Simulation summary

1. AgCdInSe3 in Cc: HSE06 computed least direct gap 0.91 eV, computed band gap with spin-orbit coupling 0.86 eV
2. Y4Zr3O12 in P-1: HSE06 computed least direct gap 6.01 eV, computed band gap with spin-orbit coupling 5.87 eV, density 5.45 g/cm³, energy above competing phases -14 meV/atom
3. copper indium sulfide (CuInS2) in Pna2_1: HSE06 computed least direct gap 1.34 eV, computed band gap with spin-orbit coupling 1.33 eV, density 4.67 g/cm³, energy above competing phases -76 meV/atom; vs expt.: CuInS2 (I-42d): band gap 1.5 eV (optical absorption and thermoreflectance); CuInS2 (chalcopyrite, I-42d): band gap 1.5 eV; CuInS2 (roquesite, I-42d): density 4.78 g/cm³ (calculated from cell, X-ray cell)
4. Zn2NBr in Pnma: HSE06 computed least direct gap 3.45 eV, computed band gap with spin-orbit coupling 3.40 eV; vs expt.: Zn2NBr (Pna21): band gap 3.28 eV
5. LiLa4NiO8 in Cmmm: HSE06 computed least direct gap 3.65 eV
6. TlGe3SbTe5 in Cm: HSE06 computed least direct gap 0.45 eV, computed band gap with spin-orbit coupling 0.14 eV
7. ordered In0.5GaAl0.5O3 in C2/c: HSE06 computed least direct gap 3.88 eV
8. AgCuZnSiTe4 in I-4: HSE06 computed least direct gap 0.98 eV
9. KNa2Bi in Fm-3m: HSE06 computed least direct gap 0.46 eV, computed band gap with spin-orbit coupling 0.00 eV
10. Cd3BeTe4 in I-42m: HSE06+D3 computed least direct gap 2.21 eV, computed band gap with spin-orbit coupling 1.91 eV, density 5.95 g/cm³, energy above competing phases 17 meV/atom
11. ZnIn2SnP4 in I-4: HSE06 computed least direct gap 1.46 eV, computed band gap with spin-orbit coupling 1.42 eV
12. ordered CdTe0.5Se0.5 in I-42d: HSE06 computed least direct gap 1.42 eV, computed band gap with spin-orbit coupling 1.21 eV
13. SrMg2O3 in Immm: HSE06 computed least direct gap 4.98 eV, computed band gap with spin-orbit coupling 4.98 eV
14. cubic dysprosium oxide: HSE06 (remark: 4f levels left out) computed least direct gap 5.50 eV; vs expt.: band gap 4.9 eV (optical edge)
15. SrAl2Ge2O8 in C2/c: HSE06 computed least direct gap 5.78 eV
16. TiGeO4 in I4_1md: HSE06 computed least direct gap 3.17 eV, computed band gap with spin-orbit coupling 3.17 eV
17. Ba3InAs3 in Pnma: HSE06 computed least direct gap 1.05 eV, computed band gap with spin-orbit coupling 0.96 eV
18. Rb2Mn3S4 in Ibam: HSE06 computed least direct gap 3.56 eV
19. Sr2La2O5 in Cc: HSE06 computed least direct gap 5.46 eV, density 6.28 g/cm³, energy above competing phases 102 meV/atom
20. pyrochlore Pb2Ir2O7: r2SCAN computed least direct gap 0.51 eV
21. Al4SiC4 in P6_3cm: HSE06 computed least direct gap 2.76 eV; vs expt.: Al4SiC4 (hexagonal wurtzite-type Al4SiC4, P63mc): smallest direct gap 3.2 eV (phase modulated spectroscopic ellipsometry)
22. BaGa(BO3)F2 in P6_3/m: HSE06 computed least direct gap 7.59 eV
23. NaBa2IO6 in Fm-3m: HSE06 computed least direct gap 4.52 eV
24. K3Zn2HF6 in I4/mmm: HSE06 computed least direct gap 6.45 eV
25. Pb2HfF8 in C2/m: r2SCAN computed least direct gap 5.68 eV
26. CaLaMgTaO6 in Pc: HSE06 computed least direct gap 5.91 eV, computed band gap with spin-orbit coupling 5.84 eV
27. CsHf2Sb3O12 in R-3c: PBE0 computed least direct gap 5.72 eV, density 5.21 g/cm³
28. LiHfON in P4/mmm: HSE06 computed least direct gap 0.73 eV, computed band gap with spin-orbit coupling 0.61 eV
29. La2MgCrO6 in P-1: HSE06 computed least direct gap 2.18 eV
30. tetragonal TlInTe2 in I4/mcm: HSE06 computed least direct gap 1.09 eV, computed band gap with spin-orbit coupling 0.86 eV; vs expt.: band gap 0.86 eV (indirect)
31. AgZnInTe3 in Cm: HSEsol computed least direct gap 0.98 eV, density 5.97 g/cm³, energy above competing phases 14 meV/atom
32. AuGa3(NO2)4(NO3)16 in C2: HSE06 computed least direct gap 3.62 eV